## hexagonal InTe [P63/mmc, hexagonal], 2D sheet, layer count 3
PBE+D3(BJ) results
VBM depth below vacuum: 4.89 eV

## rhombohedral Ga2SeTe [R3m, rhombohedral], 2D sheet, layer count 3
optB86b-vdW results
remark: doubtful
VBM depth below vacuum: 4.61 eV

## rutile TiO2 [P42/mnm], (100) surface, 11.5 Å film
LDA results
VBM depth below vacuum: 7.93 eV
experiment: TiO2 (P42/mnm): ionisation energy 8 eV ((110) face)

## rhombohedral Bi2Te3 [R-3m, rhombohedral], 2D sheet, 1L
PBE+D3 results
VBM depth below vacuum: 5.35 eV
experiment: Bi2Te3 (R-3m): ionisation energy 5.3 eV (photoemission threshold)

## MgSiN2 [P3m1], (11-20) surface, 4.7 Å film
PBE0@PBE results
VBM depth below vacuum: 6.42 eV

## GeSc2Te4, 2D sheet
r²SCAN results
VBM depth below vacuum: 5.63 eV

## tetragonal O4TaY(100) slab [I-4m2, tetragonal], slab thickness = 4.0 Å
PBEsol results
VBM depth below vacuum: 7.05 eV

## trigonal As3In6P2Sb(10-10) slab [P31m, trigonal], slab thickness = 6.4 Å
PBEsol results
VBM depth below vacuum: 5.21 eV

## tetragonal CaO6SrTi2(100) slab [I-42m, tetragonal], slab thickness = 8.1 Å
PBE results
VBM depth below vacuum: 5.97 eV

## rhombohedral BiNaS2(11-20) slab [R-3m, rhombohedral], slab thickness = 6.0 Å
HSE06@PBE results
VBM depth below vacuum: 4.85 eV

## wurtzite OZn(10-10) slab, slab thickness = 11.4 Å
PBE results
VBM depth below vacuum: 5.82 eV
experiment: ionisation energy 8 eV ((10-10) face)

## rhombohedral GeTe(11-20) slab, slab thickness = 4.2 Å
PBEsol results
VBM depth below vacuum: 4.64 eV